Relaxed structures from a DFT study of interstitial Ar in ZnS (F-43m)

They can include metastable forms and reference structures, such as a clean host or a free molecule. Learned potentials proposed many of the starting structures, and made any amorphous part.

A periodic cell (ArS27Zn27), relaxed in r2SCAN with forces of up to 0.10 eV/Å left:
55
Lattice="-8.0852 0 8.0852 0 8.0852 8.0852 -8.0852 8.0852 0" pbc="T T T"
Zn 0 0.001 0.001
Zn -2.683 2.682 0.025
Zn -5.404 5.402 0.029
Zn -2.679 0.029 2.683
Zn -5.391 2.696 2.695
Zn -0.023 2.682 2.685
Zn -8.057 5.404 2.683
Zn -5.402 8.062 2.685
S -4.042 4.037 4.044
S -6.734 6.731 4.045
S -9.433 9.43 4.044
Zn -5.407 0.031 5.408
Zn -8.064 2.685 5.403
Zn -2.695 2.696 5.393
Zn -5.39 5.392 5.393
Zn -0.029 5.404 5.409
Zn -8.087 8.084 5.355
Zn -2.685 8.064 5.402
Zn -10.678 5.503 5.49
Zn -5.502 10.676 5.503
S -6.735 4.036 6.738
S -4.04 6.731 6.738
S -12.129 9.43 6.74
S -9.433 12.122 6.74
S -9.375 6.784 6.798
S -6.793 9.365 6.798
Zn -5.402 2.684 8.064
Zn -8.085 5.349 8.088
Zn -2.681 5.403 8.06
Zn -10.816 8.084 8.086
Zn -5.351 8.084 8.089
Zn -8.085 10.812 8.087
S -12.122 12.123 9.303
S -9.435 4.034 9.438
S -12.128 6.731 9.437
S -6.793 6.785 9.379
S -14.823 9.425 9.434
S -9.376 9.367 9.38
S -4.039 9.43 9.438
S -6.737 12.123 9.436
S -9.43 14.819 9.433
Zn -5.495 5.506 10.694
Zn -10.673 10.685 10.661
Zn -10.779 5.393 10.781
Zn -8.085 8.085 10.819
S -9.434 6.732 12.132
S -12.128 9.303 12.128
S -6.737 9.431 12.132
S -14.955 12.121 12.14
Ar -12.128 12.129 12.13
S -9.303 12.123 12.123
S -12.126 14.958 12.133
S -9.432 9.425 14.825
S -14.824 14.819 14.829
S -12.132 12.121 14.957

A periodic cell (ArS27Zn27, charge +2), relaxed in r2SCAN with forces of up to 0.25 eV/Å left:
55
Lattice="-8.0852 0 8.0852 0 8.0852 8.0852 -8.0852 8.0852 0" pbc="T T T"
Zn -5.311 5.162 0.351
Zn -2.469 0.063 2.475
Zn -5.398 8.071 2.71
Zn -8.017 5.195 2.827
S -3.997 3.995 4.004
S -6.717 6.676 4.009
S -9.336 9.409 3.963
Zn -4.791 0.427 4.788
Zn -0.356 5.146 5.281
Zn -5.341 5.366 5.345
Zn -8.043 8.044 5.349
Zn -10.75 10.694 5.303
Zn -8.016 2.728 5.355
Zn -10.745 5.39 5.384
Zn -2.712 8.073 5.397
Zn -5.404 10.775 5.408
S -6.697 4.043 6.702
S -9.393 6.712 6.699
S -4.002 6.676 6.722
S -12.081 9.391 6.71
S -6.707 9.367 6.713
S -9.494 11.923 6.768
S -7.885 14.587 7.899
Zn -8.028 0.635 8.025
Zn -5.346 2.727 8.014
Zn -10.735 8.023 8.041
Zn -5.343 8.046 8.047
Zn -10.903 13.285 8.021
Zn -10.805 2.827 8.058
Zn -8.051 5.387 8.054
Zn -8.078 10.617 8.08
S -3.959 9.41 9.345
S -9.417 4.087 9.419
S -6.696 6.715 9.397
S -12.135 6.755 9.433
S -9.447 9.343 9.447
S -9.371 14.474 9.382
S -14.723 9.585 9.516
S -6.767 11.915 9.504
S -12.142 12.039 9.47
Zn -5.38 5.388 10.739
Zn -8.04 8.027 10.736
Zn -8.054 2.821 10.799
Zn -10.771 5.41 10.767
Zn -10.785 10.691 10.788
Zn -5.298 10.696 10.759
S -11.867 14.807 11.868
S -9.435 6.758 12.133
S -6.711 9.396 12.086
S -12.156 9.411 12.156
S -9.471 12.04 12.15
S -14.817 12.194 12.189
Ar -14.08 14.692 14.055
S -9.523 9.588 14.73
S -12.195 12.202 14.825

A periodic cell (ArS27Zn27, charge +1, atomic moments summing to 0.8 μB), relaxed in r2SCAN with forces of up to 0.13 eV/Å left:
55
Lattice="-8.0852 0 8.0852 0 8.0852 8.0852 -8.0852 8.0852 0" pbc="T T T"
Zn -2.479 0.168 2.481
Zn -5.399 8.074 2.707
S -4.027 4.005 4.031
S -6.736 6.697 4.03
S -9.355 9.461 4.012
Zn -4.691 0.516 4.696
Zn -8.034 2.684 5.388
Zn -10.737 5.385 5.356
Zn -5.372 5.378 5.373
Zn -8.058 8.069 5.371
Zn -2.707 8.075 5.399
Zn -10.774 10.739 5.354
Zn -5.401 10.794 5.398
Zn -8.323 13.317 5.483
S -6.713 4.026 6.718
S -9.411 6.713 6.708
S -4.027 6.696 6.739
S -12.101 9.376 6.712
S -6.727 9.407 6.731
S -9.556 11.931 6.819
S -7.492 14.34 7.497
Zn -5.386 2.682 8.036
Zn -10.784 2.793 8.033
Zn -8.144 0.224 8.143
Zn -8.061 5.387 8.064
Zn -10.782 7.997 8.071
Zn -5.369 8.069 8.059
Zn -8.121 10.647 8.123
Zn -10.844 13.402 8.099
Zn -5.482 13.322 8.315
S -9.417 4.068 9.419
S -12.172 6.697 9.435
S -6.703 6.713 9.417
S -4.008 9.462 9.357
S -12.144 12.039 9.45
S -9.424 14.72 9.426
S -9.464 9.306 9.47
S -14.794 9.474 9.461
S -6.815 11.934 9.556
Zn -13.44 13.467 10.74
Zn -8.035 2.789 10.782
Zn -10.776 5.393 10.777
Zn -8.064 8.001 10.787
Zn -10.784 10.706 10.789
Zn -5.35 10.742 10.772
Zn -8.097 13.403 10.842
S -11.786 14.829 11.792
S -6.705 9.383 12.105
S -9.444 12.041 12.147
S -9.432 6.699 12.175
S -12.153 9.408 12.155
S -14.831 12.193 12.18
Ar -13.797 14.729 13.762
S -9.46 9.477 14.796
S -12.179 12.198 14.828

A periodic cell (ArS27Zn27, charge +2), relaxed in r2SCAN with forces of up to 0.17 eV/Å left:
55
Lattice="-8.0852 0 8.0852 0 8.0852 8.0852 -8.0852 8.0852 0" pbc="T T T"
Zn -2.631 0.028 2.642
Zn -0.17 2.563 2.646
Zn -8.049 5.398 2.67
Zn -2.827 5.368 2.721
S -6.718 6.749 4.018
S -4.092 3.996 4.089
S -9.487 9.396 4.094
Zn -8.05 8.08 5.349
Zn -8.002 2.678 5.384
Zn -10.619 5.388 5.407
Zn -5.41 5.421 5.37
Zn -10.834 10.755 5.434
Zn -13.448 8.062 5.452
Zn -0.198 5.45 5.583
S -6.733 9.686 6.478
S -4.034 6.762 6.712
S -6.683 4.025 6.773
S -9.345 6.731 6.791
S -12.108 9.381 6.811
S -9.491 12.058 6.815
Zn -4.947 8.691 7.479
Zn -8.349 5.014 7.934
Zn -8.077 0.046 8.063
Zn -2.644 5.455 8.071
Zn -10.744 8.055 8.142
Zn -13.459 10.755 8.127
Zn -8.049 10.788 8.116
Ar -6.75 7.338 8.625
S -12.151 6.734 9.434
S -4.042 9.434 9.408
S -11.94 12.029 9.371
S -6.708 12.127 9.42
S -9.391 14.844 9.416
S -9.597 3.959 9.464
S -9.268 9.288 9.474
S -14.851 9.462 9.45
S -6.908 5.561 10.673
Zn -13.482 8.112 10.758
Zn -10.593 10.712 10.75
Zn -5.4 10.789 10.761
Zn -12.786 13.522 10.756
Zn -8.206 8.04 11.146
S -12.119 9.51 12.047
S -6.665 9.373 12.141
S -9.337 12.101 12.122
S -15.178 12.18 12.118
S -9.622 6.682 12.238
S -11.932 14.905 12.238
Zn -13.395 11.005 13.259
Zn -10.832 8.181 13.461
S -9.43 9.465 14.798
S -12.111 12.198 14.751
S -14.85 14.813 14.819
Zn -10.835 10.787 16.099
Zn -13.482 13.494 16.154

A periodic cell (ArS27Zn27, charge +1, atomic moments summing to 0.8 μB), relaxed in r2SCAN with forces of up to 0.11 eV/Å left:
55
Lattice="-8.0852 0 8.0852 0 8.0852 8.0852 -8.0852 8.0852 0" pbc="T T T"
Zn -5.496 5.324 0.19
Zn -2.516 0.178 2.483
Zn -5.35 2.707 2.666
Zn -5.416 8.088 2.71
S -4.036 4.027 4.047
S -6.761 6.718 4.028
S -9.392 9.469 4.015
Zn -4.732 0.535 4.724
Zn -2.728 2.644 5.372
Zn -8.062 2.722 5.393
Zn -10.765 5.438 5.355
Zn -5.395 5.403 5.374
Zn -8.082 8.09 5.374
Zn -2.729 8.084 5.399
Zn -5.436 10.805 5.393
Zn -0.294 5.183 5.458
S -6.732 4.052 6.727
S -9.424 6.737 6.72
S -4.045 6.71 6.747
S -12.15 9.364 6.734
S -6.753 9.423 6.74
S -9.582 11.928 6.832
S -7.487 14.377 7.49
Zn -5.422 2.697 8.046
Zn -10.84 2.841 8
Zn -8.177 0.249 8.12
Zn -2.771 5.335 8.103
Zn -8.082 5.407 8.076
Zn -10.784 8.023 8.088
Zn -5.39 8.087 8.065
Zn -8.122 10.673 8.142
S -4.023 9.488 9.344
S -9.454 4.077 9.406
S -12.171 6.724 9.449
S -6.722 6.734 9.429
S -12.161 12.052 9.446
S -9.442 14.745 9.418
S -9.474 9.337 9.488
S -14.82 9.471 9.453
S -6.81 11.987 9.533
Zn -5.385 5.372 10.73
Zn -8.083 2.767 10.75
Zn -10.786 5.407 10.782
Zn -8.07 8.038 10.8
Zn -10.802 10.737 10.804
Zn -8.114 13.424 10.829
S -11.826 14.856 11.808
S -6.718 9.464 12.086
S -14.882 12.147 12.146
S -9.441 6.716 12.179
S -12.169 9.428 12.156
S -9.466 12.082 12.151
Ar -14.094 14.765 13.495
S -9.497 9.509 14.786
S -12.234 12.263 14.79

A periodic cell (ArS27Zn27, charge +1, atomic moments summing to 0.7 μB), relaxed in r2SCAN with forces of up to 0.10 eV/Å left:
55
Lattice="-8.0852 0 8.0852 0 8.0852 8.0852 -8.0852 8.0852 0" pbc="T T T"
Zn -2.693 2.774 0.134
Zn -5.401 8.029 2.638
Zn -8.041 10.626 2.634
Zn -2.742 5.4 2.739
S -4.084 4.038 4.048
S -6.749 6.733 4.021
S -9.419 9.407 4.038
Zn -2.726 2.68 5.324
Zn -5.431 5.396 5.387
Zn -8.084 8.067 5.386
Zn -2.899 8.279 5.527
Zn -5.32 10.722 5.613
Zn -0.69 6.045 5.941
S -6.755 4.016 6.724
S -9.418 6.696 6.725
S -12.112 9.361 6.658
S -9.432 12.108 6.673
S -4.1 6.745 6.762
S -6.76 9.401 6.777
Zn -5.394 2.62 7.971
Zn -2.683 5.398 8.026
Zn -10.786 8.043 8.037
Zn -8.072 5.381 8.087
Zn -5.407 8.102 8.143
Zn -0.105 8.138 8.133
Zn -8.082 10.802 8.087
Zn -5.448 13.471 8.121
S -11.99 12.003 9.222
S -14.798 9.342 9.325
S -12.123 6.702 9.402
S -6.704 6.697 9.433
S -9.423 9.39 9.36
S -9.48 14.806 9.44
S -4.053 9.439 9.479
S -6.767 12.112 9.455
S -9.362 4.066 9.553
Zn -13.193 13.398 10.531
Zn -10.725 10.742 10.719
Zn -8.123 8.106 10.755
Zn -5.429 10.765 10.807
Zn -8.114 13.474 10.786
Zn -10.812 16.157 10.813
S -14.136 11.384 11.677
S -12.158 9.437 12.035
S -6.786 9.398 12.134
S -9.46 12.096 12.106
S -12.158 14.754 12.115
Ar -7.273 5.53 12.182
S -9.752 7.001 12.158
Zn -5.443 8.052 13.456
Zn -8.119 10.782 13.472
Zn -10.775 13.46 13.465
S -9.502 9.509 14.879
S -12.112 12.155 14.89
S -14.891 14.888 14.932

A periodic cell (ArS27Zn27, charge +1, atomic moments summing to 0.8 μB), relaxed in r2SCAN with forces of up to 0.15 eV/Å left:
55
Lattice="-8.0852 0 8.0852 0 8.0852 8.0852 -8.0852 8.0852 0" pbc="T T T"
Zn -2.902 2.882 0.151
Zn -5.35 2.933 2.593
Zn -8.086 5.41 2.701
S -4.016 4.095 4.02
S -6.752 6.752 4.022
S -9.44 9.417 4.002
Zn -2.675 2.708 5.34
Zn -5.431 5.399 5.338
Zn -10.794 5.4 5.4
Zn -8.098 8.099 5.37
Zn -2.747 8.079 5.365
Zn -8.759 3.248 6.051
S -6.737 3.998 6.715
S -9.433 6.731 6.723
S -4.024 6.666 6.681
S -12.106 9.426 6.666
S -6.727 9.414 6.712
S -9.391 12.129 6.667
Zn -8.108 5.356 8.039
Zn -13.547 5.537 8.017
Zn -5.369 8.031 7.982
Zn -8.07 10.787 8.033
Zn -10.754 13.425 8.034
Zn -8.11 0.034 8.086
Zn -10.775 8.113 8.06
Zn -13.472 10.718 8.056
S -6.639 6.548 9.265
S -12.146 6.785 9.396
S -14.844 9.441 9.421
S -9.377 9.42 9.402
S -4.042 9.354 9.39
S -12.071 12.035 9.366
S -6.767 12.207 9.352
S -9.413 14.772 9.379
S -9.46 4.087 9.455
Zn -7.991 7.914 10.474
Zn -13.415 13.367 10.716
Zn -10.721 16.122 10.731
Zn -8.101 2.708 10.769
Zn -10.792 5.486 10.767
Zn -13.488 8.107 10.762
Zn -10.761 10.726 10.77
S -5.959 8.951 11.32
S -12.022 14.684 12.028
S -9.397 6.801 12.053
S -12.141 9.439 12.119
S -14.82 12.13 12.094
S -9.473 12.141 12.123
Ar -7.957 9.38 12.926
Zn -13.274 16.098 13.344
Zn -8.077 5.434 13.408
Zn -13.496 10.793 13.458
S -14.839 14.953 14.703
S -12.21 12.196 14.817
S -9.745 9.455 15.098

A periodic cell (ArS27Zn27, charge +1, atomic moments summing to 0.8 μB), relaxed in r2SCAN:
55
Lattice="-8.0852 0 8.0852 0 8.0852 8.0852 -8.0852 8.0852 0" pbc="T T T"
Zn -5.39 2.706 2.725
Zn -2.621 5.29 2.689
Zn -8.111 5.446 2.696
Zn -10.761 8.118 2.726
Zn -8.044 10.776 2.74
S -6.721 6.735 3.993
S -4.024 4.036 4.055
S -9.4 9.442 4.08
Ar -5.547 9.471 4.579
Zn -8.066 2.7 5.387
Zn -5.389 5.41 5.359
Zn -13.468 8.108 5.412
Zn -8.114 8.061 5.423
Zn -10.776 10.788 5.411
Zn -0.053 5.447 5.481
Zn -6.026 11.335 6.07
S -6.698 4.032 6.714
S -9.404 6.662 6.731
S -4.086 6.871 6.654
S -12.102 9.422 6.762
S -9.519 12.191 6.794
S -7.003 9.466 7.041
Zn -10.747 8.039 8.028
Zn -8.075 0.032 8.103
Zn -8.039 5.35 8.083
Zn -2.783 5.541 8.06
Zn -5.402 8.138 8.133
Zn -2.672 10.722 8.113
Zn -13.463 10.781 8.081
Zn -5.391 13.424 8.063
Zn -8.279 10.933 8.268
S -12.009 6.532 9.294
S -9.363 3.965 9.413
S -6.711 6.708 9.426
S -9.442 9.362 9.45
S -12.164 12.205 9.405
S -9.45 14.865 9.431
S -14.769 9.414 9.451
S -4.04 9.441 9.47
S -6.747 12.153 9.476
Zn -13.411 7.843 10.484
Zn -10.731 11.01 10.703
Zn -8.028 8.046 10.782
Zn -13.47 13.525 10.831
S -11.402 8.988 11.442
S -9.344 6.63 12.088
S -6.734 9.419 12.133
S -9.406 12.164 12.146
S -14.888 12.237 12.189
S -12.118 14.847 12.152
Zn -10.623 8.033 13.419
Zn -10.8 13.487 13.459
S -9.411 9.425 14.804
S -12.1 12.059 14.817
S -14.804 14.825 14.86

A periodic cell (ArS64Zn64), relaxed in r2SCAN:
129
Lattice="-10.7802 0 10.7802 0 10.7802 10.7802 -10.7802 10.7802 0" pbc="T T T"
Zn 0 0.002 0.001
Zn -2.696 2.697 -0.001
Zn -5.372 5.373 0.049
Zn -8.104 8.105 0.051
Zn -2.695 0.002 2.695
Zn -5.384 2.695 2.694
Zn 0.001 2.697 2.696
Zn -8.085 5.392 2.696
Zn -2.694 5.386 2.694
Zn -10.781 8.093 2.694
Zn -5.391 8.086 2.696
Zn -8.091 10.783 2.694
S -4.04 4.04 4.041
S -6.737 6.736 4.043
S -9.434 9.433 4.042
S -12.127 12.127 4.04
Zn -5.369 0.054 5.371
Zn -8.085 2.698 5.391
Zn -2.693 2.696 5.384
Zn -10.78 5.392 5.39
Zn -5.389 5.39 5.389
Zn -0.049 5.373 5.372
Zn -13.424 8.106 5.371
Zn -8.086 8.087 5.389
Zn -2.696 8.086 5.391
Zn -10.781 10.783 5.385
Zn -5.391 10.781 5.39
Zn -8.103 13.428 5.372
S -6.737 4.042 6.738
S -9.432 6.736 6.738
S -4.043 6.736 6.739
S -12.111 9.447 6.74
S -6.737 9.431 6.738
S -14.807 12.145 6.741
S -9.447 12.11 6.74
S -12.144 14.808 6.741
Zn -8.106 0.053 8.106
Zn -10.782 2.696 8.092
Zn -5.391 2.698 8.085
Zn -13.428 5.374 8.103
Zn -8.087 5.39 8.087
Zn -2.696 5.392 8.085
Zn -10.779 8.086 8.085
Zn -5.389 8.088 8.086
Zn -0.051 8.107 8.105
Zn -13.449 10.808 8.072
Zn -8.085 10.781 8.085
Zn -2.695 10.783 8.091
Zn -5.373 13.43 8.102
Zn -10.805 13.452 8.072
Zn -16.055 8.207 8.2
Zn -8.204 16.056 8.204
S -9.435 4.04 9.435
S -12.112 6.739 9.448
S -6.737 6.736 9.433
S -9.43 9.429 9.43
S -4.041 9.434 9.435
S -17.516 12.144 9.448
S -12.126 12.127 9.445
S -6.74 12.111 9.448
S -14.824 14.824 9.431
S -12.144 17.516 9.448
S -14.752 9.503 9.505
S -9.504 14.751 9.505
Zn -8.092 2.695 10.782
Zn -10.782 5.386 10.782
Zn -5.39 5.392 10.779
Zn -13.45 8.073 10.806
Zn -8.085 8.086 10.78
Zn -2.694 8.093 10.781
Zn -16.184 10.809 10.806
Zn -10.775 10.776 10.775
Zn -5.385 10.783 10.781
Zn -13.48 13.481 10.776
Zn -8.071 13.452 10.806
Zn -10.806 16.186 10.807
S -12.128 4.038 12.128
S -14.808 6.739 12.145
S -9.447 6.739 12.112
S -17.515 9.447 12.144
S -12.127 9.444 12.129
S -6.74 9.447 12.113
S -20.216 12.127 12.129
S -14.811 12.127 12.129
S -9.444 12.127 12.128
S -4.039 12.127 12.128
S -17.516 14.807 12.111
S -12.127 14.81 12.128
S -6.739 14.807 12.145
S -14.807 17.516 12.111
S -9.447 17.515 12.145
S -12.128 20.215 12.128
Zn -8.104 5.373 13.426
Zn -5.37 8.105 13.424
Zn -16.185 13.453 13.449
Zn -13.45 16.186 13.449
Zn -10.805 8.073 13.452
Zn -13.481 10.776 13.481
Zn -8.072 10.808 13.451
Zn -10.776 13.481 13.48
S -17.515 17.517 14.671
S -12.144 6.739 14.809
S -14.826 9.429 14.826
S -9.504 9.504 14.754
S -17.516 12.111 14.808
S -12.13 12.128 14.812
S -6.739 12.144 14.809
S -20.214 14.82 14.822
S -14.752 14.751 14.752
S -9.43 14.824 14.825
S -12.111 17.515 14.808
S -14.82 20.215 14.821
Zn -16.055 16.06 16.045
Zn -8.199 8.211 16.06
Zn -10.808 10.81 16.185
Zn -13.452 13.454 16.185
S -12.145 9.447 17.516
S -14.808 12.111 17.517
S -9.448 12.144 17.517
S -17.519 14.673 17.517
S -12.111 14.808 17.516
S -20.365 17.516 17.522
Ar -17.518 17.519 17.518
S -14.671 17.517 17.515
S -17.516 20.366 17.519
S -12.128 12.127 20.216
S -14.822 14.82 20.214
S -20.216 20.215 20.217
S -17.52 17.516 20.365

A periodic cell (ArS64Zn64, charge +2), relaxed in r2SCAN:
129
Lattice="-10.7802 0 10.7802 0 10.7802 10.7802 -10.7802 10.7802 0" pbc="T T T"
Zn -7.886 7.756 0.397
Zn -2.663 0.088 2.663
Zn -5.346 2.698 2.659
Zn -8.121 10.775 2.708
Zn -8.039 5.285 2.763
Zn -10.752 7.896 2.88
S -4.016 4.043 4.015
S -6.73 6.729 4.034
S -9.447 9.406 4.031
S -12.072 12.14 3.998
Zn -5.234 0.008 5.232
Zn -8.044 2.724 5.319
Zn -2.66 2.698 5.346
Zn -10.766 5.352 5.431
Zn -5.363 5.386 5.362
Zn -13.471 8.074 5.407
Zn -8.074 8.081 5.389
Zn -10.773 10.776 5.389
Zn -5.406 10.781 5.404
Zn -8.084 13.475 5.406
S -6.713 4.037 6.712
S -9.428 6.738 6.724
S -4.034 6.73 6.729
S -12.122 9.428 6.72
S -6.737 9.421 6.737
S -14.783 12.125 6.694
S -9.43 12.114 6.732
S -12.114 14.804 6.717
Zn -7.561 0.48 7.561
Zn -0.396 7.745 7.868
Zn -5.32 2.724 8.043
Zn -10.738 2.812 8.03
Zn -2.763 5.286 8.038
Zn -8.043 5.425 8.042
Zn -13.482 5.425 8.072
Zn -16.147 8.109 8.097
Zn -10.771 8.092 8.077
Zn -5.389 8.081 8.073
Zn -13.452 10.781 8.067
Zn -8.084 10.773 8.084
Zn -2.711 10.772 8.118
Zn -10.783 13.449 8.077
Zn -5.406 13.475 8.084
Zn -8.11 16.145 8.11
S -9.408 4.097 9.407
S -6.724 6.738 9.427
S -12.127 6.753 9.416
S -14.807 9.44 9.423
S -9.43 9.429 9.429
S -4.03 9.406 9.447
S -12.128 12.117 9.432
S -6.732 12.113 9.43
S -17.467 12.171 9.429
S -14.836 14.788 9.449
S -9.435 14.786 9.435
S -12.225 17.347 9.466
Zn -8.03 2.815 10.737
Zn -2.872 7.897 10.749
Zn -10.776 0.69 10.774
Zn -13.527 2.841 10.777
Zn -16.171 5.401 10.781
Zn -10.768 5.441 10.767
Zn -5.431 5.353 10.765
Zn -13.462 8.091 10.779
Zn -8.078 8.092 10.769
Zn -16.135 10.768 10.762
Zn -10.776 10.773 10.775
Zn -5.389 10.776 10.772
Zn -13.486 13.435 10.785
Zn -8.078 13.449 10.782
Zn -10.801 16.047 10.802
S -10.782 20.042 10.792
S -12.124 4.104 12.123
S -14.836 6.765 12.119
S -9.418 6.753 12.126
S -12.129 9.437 12.127
S -6.72 9.428 12.12
S -17.531 9.457 12.133
S -14.843 12.111 12.14
S -9.432 12.118 12.127
S -3.998 12.138 12.073
S -6.718 14.804 12.114
S -20.113 12.334 12.211
S -17.506 14.835 12.158
S -12.163 14.764 12.161
S -9.47 17.345 12.232
S -14.899 17.408 12.176
S -12.246 19.872 12.249
Zn -8.067 10.78 13.45
Zn -10.778 2.842 13.525
Zn -13.478 5.44 13.475
Zn -8.074 5.426 13.479
Zn -16.151 8.099 13.5
Zn -10.78 8.092 13.459
Zn -5.405 8.075 13.468
Zn -13.475 10.778 13.473
Zn -16.194 13.449 13.494
Zn -10.786 13.435 13.484
Zn -13.515 16.093 13.512
S -14.713 20.18 14.713
S -12.121 6.765 14.833
S -9.424 9.44 14.806
S -14.832 9.451 14.83
S -17.545 12.11 14.836
S -12.141 12.111 14.842
S -6.696 12.125 14.781
S -9.45 14.787 14.836
S -17.513 17.533 14.845
S -14.86 14.773 14.86
S -20.178 14.879 14.863
S -12.18 17.406 14.902
Zn -13.502 8.099 16.148
Zn -8.097 8.11 16.143
Zn -10.763 10.768 16.133
Zn -10.784 5.398 16.165
Zn -13.495 13.449 16.193
Zn -16.183 16.161 16.181
S -17.37 20.236 17.369
S -12.133 9.455 17.528
S -14.836 12.11 17.544
S -9.429 12.171 17.466
S -17.535 14.832 17.536
S -12.158 14.833 17.507
S -20.219 17.534 17.538
S -14.848 17.532 17.515
Ar -19.616 20.124 19.598
S -12.214 12.331 20.112
S -14.865 14.88 20.179
S -17.546 17.54 20.223

A periodic cell (ArS64Zn64, charge +1, atomic moments summing to 0.8 μB), relaxed in r2SCAN:
129
Lattice="-10.7802 0 10.7802 0 10.7802 10.7802 -10.7802 10.7802 0" pbc="T T T"
Zn -0.139 0.198 0.138
Zn -5.363 2.759 2.649
Zn -2.688 0.099 2.688
Zn -5.401 8.093 2.696
Zn -8.106 10.77 2.717
Zn -8.053 5.304 2.781
S -4.03 4.073 4.031
S -6.742 6.74 4.05
S -9.454 9.415 4.043
S -12.095 12.16 4.039
Zn -5.152 0.115 5.152
Zn -8.062 2.746 5.321
Zn -2.649 2.758 5.363
Zn -5.38 5.413 5.382
Zn -13.476 8.075 5.408
Zn -8.094 8.084 5.396
Zn -2.695 8.093 5.401
Zn -10.778 10.782 5.394
Zn -5.406 10.773 5.407
Zn -8.092 13.48 5.409
S -6.719 4.043 6.721
S -9.436 6.727 6.738
S -4.048 6.74 6.744
S -12.131 9.431 6.731
S -6.748 9.419 6.749
S -9.438 12.124 6.744
S -14.764 12.171 6.7
S -12.103 14.839 6.739
Zn -7.389 0.57 7.39
Zn -10.745 2.709 8.097
Zn -5.323 2.743 8.065
Zn -2.783 5.3 8.055
Zn -13.469 5.385 8.086
Zn -8.073 5.398 8.073
Zn -16.136 8.097 8.06
Zn -10.777 8.09 8.081
Zn -5.396 8.084 8.095
Zn -13.463 10.789 8.073
Zn -8.088 10.779 8.089
Zn -2.716 10.77 8.106
Zn -10.778 13.474 8.091
Zn -5.409 13.481 8.092
Zn -8.108 16.198 8.104
Zn -11.046 18.695 8.186
S -9.425 4.062 9.427
S -12.126 6.741 9.422
S -6.737 6.726 9.437
S -14.811 9.43 9.415
S -9.434 9.429 9.435
S -12.129 12.124 9.434
S -6.743 12.124 9.439
S -17.462 12.156 9.399
S -9.444 14.825 9.444
S -4.042 9.416 9.455
S -14.845 14.788 9.474
S -12.299 17.324 9.51
S -10.23 19.716 10.234
Zn -8.097 2.707 10.747
Zn -13.494 2.773 10.772
Zn -10.778 5.414 10.779
Zn -13.467 8.085 10.778
Zn -8.081 8.09 10.777
Zn -16.173 10.733 10.764
Zn -10.779 10.778 10.78
Zn -5.394 10.782 10.778
Zn -13.499 13.423 10.801
Zn -8.09 13.475 10.778
Zn -16.204 16.149 10.796
Zn -10.83 16.076 10.832
Zn -13.552 18.806 10.822
Zn -8.184 18.702 11.039
S -12.128 4.08 12.129
S -9.421 6.742 12.128
S -14.838 6.758 12.119
S -17.568 9.421 12.119
S -12.129 9.432 12.13
S -6.73 9.431 12.132
S -14.861 12.08 12.138
S -9.433 12.124 12.13
S -4.038 12.161 12.095
S -17.535 14.785 12.133
S -6.738 14.841 12.103
S -20.203 12.172 12.158
S -12.176 14.746 12.178
S -14.869 17.461 12.17
S -12.211 20.147 12.211
S -9.506 17.327 12.297
Zn -10.772 2.77 13.492
Zn -13.474 5.438 13.473
Zn -8.085 5.384 13.469
Zn -10.778 8.086 13.469
Zn -5.408 8.075 13.477
Zn -13.488 10.76 13.489
Zn -8.072 10.789 13.464
Zn -16.191 13.444 13.491
Zn -10.799 13.423 13.501
Zn -13.505 16.127 13.507
Zn -10.82 18.806 13.551
S -14.724 20.178 14.725
S -12.119 6.758 14.837
S -14.839 9.424 14.84
S -9.413 9.431 14.813
S -17.543 12.113 14.845
S -6.698 12.171 14.765
S -14.848 14.777 14.85
S -9.472 14.791 14.844
S -17.518 17.494 14.827
S -12.136 12.08 14.863
S -20.206 14.855 14.854
S -12.168 17.461 14.869
Zn -8.061 8.094 16.136
Zn -10.76 5.436 16.197
Zn -10.762 10.734 16.175
Zn -13.49 13.444 16.192
Zn -16.18 16.145 16.181
Zn -10.796 16.149 16.204
S -17.21 20.252 17.211
S -14.844 12.114 17.545
S -9.397 12.161 17.46
S -17.543 14.839 17.543
S -12.132 14.786 17.536
S -14.826 17.496 17.519
S -12.117 9.421 17.571
S -20.239 17.591 17.575
Ar -19.235 20.188 19.2
S -12.158 12.174 20.203
S -14.856 14.858 20.207
S -17.578 17.595 20.233
Zn -16.202 16.221 21.538

A periodic cell (ArS27Zn27), relaxed in r2SCAN with forces of up to 0.27 eV/Å left:
55
Lattice="-8.0852 0 8.0852 0 8.0852 8.0852 -8.0852 8.0852 0" pbc="T T T"
Zn -8.084 5.384 2.709
Zn -5.442 8.094 2.737
Zn -8.084 10.775 2.701
Zn -2.888 5.231 2.87
S -9.462 9.449 4.038
S -6.768 6.72 4.08
S -4.17 3.906 4.17
Zn -8.017 8.157 5.293
Zn -5.45 5.393 5.428
Zn -2.726 8.078 5.413
Zn -10.809 10.758 5.411
Zn -8.089 13.468 5.4
S -9.353 6.753 6.507
S -6.756 3.974 6.746
S -4.079 6.719 6.748
S -12.197 9.412 6.748
S -6.719 9.46 6.712
S -9.462 12.119 6.721
Zn -10.342 8.56 7.619
Zn -8.061 5.323 8.035
Zn -8.019 10.877 8.026
Zn -2.703 5.401 8.082
Zn -5.405 8.095 8.077
Zn -13.505 10.772 8.143
Zn -2.72 10.761 8.096
Zn -5.441 13.437 8.088
Zn -8.097 16.159 8.094
Ar -9.83 6.841 9.312
S -6.74 6.741 9.417
S -4.077 9.417 9.443
S -9.357 9.653 9.426
S -12.158 12.143 9.422
S -9.441 14.806 9.448
S -9.465 3.945 9.471
S -14.847 9.413 9.452
S -6.769 12.088 9.456
S -12.498 6.481 9.694
Zn -5.428 5.398 10.766
Zn -8.07 8.125 10.844
Zn -2.706 8.091 10.773
Zn -5.449 10.741 10.775
Zn -10.827 10.833 10.781
S -12.12 9.428 12.119
S -14.823 12.12 12.135
S -9.453 12.114 12.138
S -12.163 14.823 12.102
S -9.474 6.691 12.22
S -6.755 9.411 12.182
Zn -10.824 13.482 13.426
Zn -13.431 10.807 13.466
Zn -8.142 10.761 13.486
Zn -13.508 16.108 13.481
S -9.459 9.409 14.841
S -12.114 12.145 14.832
S -14.844 14.791 14.837
